Calculations on the cobalt nickel silicide Co3Ni2Si10 (No. 71) ((100)-plane biaxial strain: -2%) with PBE yield a longest Si–neighbour distance in the first coordination sphere of 2.693 Å and a strain perpendicular to the (100) plane of 1.536 %. With PBE, we obtain for Ru7Co intermetallic (No. 229) a ΔH_f of 0.57 eV atom⁻¹. Calculations on Rb5Cl3Br2 (Immm) (+1% biaxial strain in the (001) plane, other dimensions held) with optB88-vdW (remark: doubtful) yield a m_h* (harmonic average over directions) of 1.998 m_0. With HSE06, we obtain for α-quartz SiO2 (P3221) (-1.5% uniaxial strain along [1-100]) a computed direct band gap of 7.903 eV. Experiment gives unstrained SiO2 (P42/mnm) an optical gap of 8.75 eV (single crystal, 290 K, optical absorption threshold). With PBE, we obtain for Ba2HgB2O6 (No. 166) a computed band-gap energy of 1.40 eV. Calculations on polar orthorhombic zirconia (-1.5% [010] uniaxial strain) with PBE yield an energy difference ΔE with respect to the unstrained lattice of 2.446 meV atom⁻¹ and a σ (uniaxial, tension positive) of -4.301 GPa. Calculations on Co3Ag (P-6m2) with PBEsol yield a ΔH_f of 0.26 eV atom⁻¹. Calculations on BaNCTeCl (No. 11) with PBE yield a G_Hill of 8.31 GPa, a Hill Young's modulus E_H of 21.15 GPa, a Hill-averaged Poisson ratio of 0.273, a longitudinal sound velocity v_l (polycrystalline) of 2.643 km/s and a transverse sound velocity v_t of the polycrystalline aggregate of 1.477 km/s.